As1 Tl1, (110) film, around 9 angstroms thick, outermost arsenic swapped out for phosphorus by GGA-PBE => EA 4.6 eV
fergusonite YTaO4 in C2/c, (0 1 0)-oriented surface, 5.5 Å thick by GGA-PBEsol => EA 3.0 eV
InGaSSe in R3m, sheet, 3 layers by HSE06@PBE (remark: doubtful) => EA 5.1 eV
Ge1 Sb2 Te4, sheet by GGA-PBEsol => EA 4.1 eV
rocksalt SrS, (0 0 1)-oriented surface, 17.9 Å thick by r²SCAN => EA 1.9 eV
Nb1 O5 V1 in Cm, (0 1 0)-oriented surface, 3.7 Å thick by GGA-PBEsol => EA 4.6 eV
SiGe in Pmma, (100) surface, 11.9 Å film, hydrogen-capped by GGA-PBE => EA 3.5 eV
w-BN in P63mc, (10-10) surface, 6.6 Å film by GGA-PBEsol => EA 1.4 eV [measured: BN (cubic, F-43m): electron affinity -0.3 eV]
Cl6 Cs1 K1 Sn1 in F-43m, (1 1 0)-oriented surface, 7.4 Å thick by HSE06@PBE => EA 4.1 eV
Al2PAs in R3m, (11-20) surface, 6.0 Å film by r²SCAN => EA 5.1 eV
S2 Se1 Zn3 in Imm2, (0 1 0)-oriented surface, 11.6 Å thick by GGA-PBEsol => EA 3.8 eV
Bi3 Sb1 Se3 Te3 in Pm, sheet, number of layers: 1 by PBE0@PBE (remark: doubtful) => EA 4.3 eV
Al1 Ga1 In2 N4 in R3m, (11-20)-oriented surface, 5.0 Å thick by SCAN => EA 4.5 eV
zincblende AlAs in F-43m, (1 1 0)-oriented surface, 10.1 Å thick by PBE+D3 => EA 4.6 eV [measured: AlAs (F-43m): electron affinity 3.5 eV (approximate value)]
NaCl-type SrTe, (1 1 0)-oriented surface, 18.7 Å thick by GGA-PBEsol => EA 2.8 eV [measured: SrTe (Fm-3m): electron affinity 2.4 eV (temperature dependence of conductivity and thermionic emission)]
Br1 Mg2 P1 in R3m, (11-20)-oriented surface, 16.9 Å thick by LDA => EA 4.6 eV
O2 Ti1 in P6222, (10-11)-oriented surface, 7.8 Å thick by LAK => EA 4.3 eV [measured: O2 Ti1 (phase not stated): electron affinity 4.1 eV]
GeSnO4 in P21/c, (001) surface, 7.7 Å film by GGA-PBE => EA 6.0 eV
Al1 Cu2 Ga1 O4 in P-3m1, (11-20)-oriented surface, 5.9 Å thick by GGA-PBEsol => EA 4.0 eV
O4 Si1 Ti1 in P2/c, (0 0 1)-oriented surface, 8.9 Å thick by GGA-PBE => EA 4.3 eV
Cl2 O2 Ti1 Zn1, sheet by HSE03 (remark: doubtful) => EA 5.1 eV
ZrGeO4 in I41/a, (001) surface, 7.9 Å film by GGA-PBE => EA 3.6 eV
Ga1 Sb1, (110) film, around 9 angstroms thick, outermost antimony swapped out for phosphorus by GGA-PBE => EA 4.5 eV
wurtzite GaAs in P63mc, (11-20) surface, 8.0 Å film by r²SCAN => EA 3.8 eV [measured: GaAs (cubic, F-43m): electron affinity 4.07 eV]
ordered CsBr0.5I0.5 in P4/mmm, (1 1 0)-oriented surface, 12.4 Å thick by r²SCAN => EA 1.0 eV
Ge1 Sb2 Se4 in R3m, sheet, number of layers: 1 by LDA (remark: doubtful) => EA 5.9 eV
3R-MoTe2, sheet, number of layers: 1 by PBE0@PBE => EA 3.1 eV [measured: MoTe2 (P63/mmc): electron affinity 4.14 eV (film, 5.6 nm, UPS valence edge combined with the Tauc gap)]
I1 In2 Sb1 in P63mc, sheet, number of layers: 1 by HSE06@PBE (remark: doubtful) => EA 3.7 eV
CaF2, (010) film, about 8 Å thick by LDA => EA 2.8 eV
Br2 Cl2 Pd1 Pt1, sheet by LDA (remark: doubtful) => EA 5.1 eV
ordered AlP0.8As0.2 in R3m, (11-20)-oriented surface, 7.8 Å thick by GGA-PBE => EA 4.3 eV
wurtzite AlP in P63mc, (10-10) surface, 13.4 Å film by PBE+D3(BJ) => EA 3.9 eV